| Compound | Symmetry | Case | Theory | Remark | Result | expt. |
|---|---|---|---|---|---|---|
| Ta-W-Cu compound TaW₂Cu | Fm3̄m | - | LDA | doubtful: it includes the strain energy of another functional's geometry | energy of formation 0.44 eV/atom | - |
| YGeNO₂ | Imma | - | r²SCAN+rVV10 | - | calculated smallest direct gap 2.005 eV | - |
| cobalt digermanide | C2/m | - | r2SCAN | - | volume 14.3 Å³/atom | - |
| Ca-Cu-Ga-Al compound Ca₂CuGa₃Al₄ | P4̄m2 | - | PET-OMat-S (machine-learned potential) | - | energy of formation -0.31 eV/atom | - |
| Ti-Co-Cu-Al compound Ti₄CoCu₈Al₃ | P4/mmm | pressure: 4 GPa | HSE06 | doubtful: the cell isn't fully relaxed | calculated band gap 0.00 eV | - |
| Ba₂FeCuO₄ (barium iron copper oxide) | C2/m | pressure: 4.5 GPa | r²SCAN+rVV10 | - | largest spin moment on one atom 2.529 μB | - |
| 9R-zinc(II) sulfide | - | - | r2SCAN | - | volume 19.6 Å³/atom | ZnS (16-layer polytype, P63mc): volume = 19.78 Å³/atom (diffraction) |
| Sr2InBi5 | I4/mmm | - | PBEsol+D3(BJ) | - | calculated band gap 0.00 eV | - |